| Compound | Space group | Case | Functional | Remark | Volume per atom [A^3/atom] | observed |
|---|---|---|---|---|---|---|
| ThSi2-type YSi2 | I41/amd | +1% biaxial strain in the (110) plane | SevenNet-l3i5 (machine-learned potential) | - | 19.6 | unstrained YSi2 (P6/mmm): volume = 17.53 Å³/atom (diffraction) |
| Hf2PdP | Cmcm, #63 | - | HSE06 hybrid DFT | - | 18.6 | - |
| CoGaAl | P4_2/mmc, #131 | +1% strain applied along the [001] axis | TM | - | 14.5 | - |
| V2MoGe6 | C222, #21 | - | HSE06 hybrid DFT | - | 14.4 | - |
| YbMn2Ge2 | I4/mmm, #139 | +0.8% equibiaxial strain in (001) | GGA-PBEsol | not the ground state | 16.3 | unstrained YbMn2Ge2 (I4/mmm): volume = 17.89 Å³/atom (diffraction) |
| SrLa2Te2F4 | I4/mmm, #139 | - | SevenNet-0+D3(BJ) (machine-learned potential) | - | 21.0 | - |
| AuCu3 | Pmm2, #25 | - | PET-OMAD-S (machine-learned potential) | - | 12.9 | AuCu3 (Pm-3m): volume = 13.08 Å³/atom (diffraction) |
| Ga3AlO6 | Cmc21 | - | GGA-PBEsol | - | 10.4 | - |
| Hf5FeAg4 | P4/mmm, #123 | - | MACE-MPA-0 (machine-learned potential) | - | 18.9 | - |
| Sr2LuInTe4 | P2/m, #10 | at 2 gigapascals | r2SCAN meta-GGA | - | 33.3 | - |
| Sc2PSe | Pmmn | -0.75% biaxial strain in the (001) plane | r2SCAN meta-GGA | - | 19.4 | - |
| 4H-Ag | P6_3/mmc, #194 | -3% strain applied along the [0001] axis | MACE-MPA-0 (machine-learned potential) | - | 17.8 | unstrained Ag (P63/mmc): volume = 18.04 Å³/atom (diffraction) |
| C24H12B2N4S4 | P-1, #2 | at 2 gigapascals | vdW-DF3-opt1 | - | 10.5 | C24H12B2N4S4 (P-1) at ambient pressure: volume = 12.53 Å³/atom (173 K, diffraction) |
| YZnSn2 | P4/nmm, #129 | +2.4% strain applied along the [100] axis | PET-MAD-S 1.6 (machine-learned potential) | - | 23.5 | - |
| ScHf2NbC4 | P2/m | - | r2SCAN meta-GGA | - | 12.1 | - |
| K2Ga2As3 | P21/c | - | HSE06 hybrid DFT | - | 26.5 | volume = 25.95 Å³/atom (diffraction) |
| WCo5 | Cmmm, #65 | +2.4% equibiaxial strain in (001) | EAM (force field) | doubtful: it relaxed to a cell whose proportions differ from the given one's by over 8% | 12.0 | - |
| ordered CdSe0.5Te0.5 | P3m1, #156 | - | GGA-PBEsol | - | 31.2 | - |
| B1 HfN | - | - | PET-OMat-S (machine-learned potential) | - | 11.6 | volume = 11.53 Å³/atom (diffraction) |
| Nb5Ru | Cmmm, #65 | - | SevenNet-l3i5 (machine-learned potential) | - | 17.7 | - |
| Cr3Ni | Pm-3n, #223 | +0.5% equibiaxial strain in (001) | r2SCAN meta-GGA | - | 11.1 | - |
| CSe2 | Pbcn, #60 | - | rVV10 | - | 28.7 | - |
| MnFe2MgN | P4/mmm | +2% biaxial strain in the (001) plane | GGA-PBEsol | - | 11.0 | - |
| Co2Cu2Ni3 | Cm | - | EAM (force field) | - | 11.2 | - |
| RuCu8 | I4/mmm, #139 | - | r2SCAN meta-GGA | - | 11.8 | - |
| VWMnGe | F-43m, #216 | - | SOGGA | not the ground state; doubtful | 13.1 | - |
| ScHf4Fe5 | P4/mmm | - | WC | - | 15.0 | - |
| Rh2PbAs | Pmc2_1, #26 | - | HSE12 | - | 17.7 | - |
| Ba2ScBiSn2O9 | Cmmm, #65 | - | MACE-MPA-0 (machine-learned potential) | - | 14.2 | - |
| Mn3Pb | Pm-3m, #221 | - | GGA-PBEsol | not the ground state | 14.4 | - |
| BC2V6 | R-3 | -1% biaxial strain in the (0001) plane | r2SCAN meta-GGA | - | 10.8 | - |
| Ti3Ni3PtSb4 | Cm | - | SevenNet-0 (machine-learned potential) | - | 19.5 | - |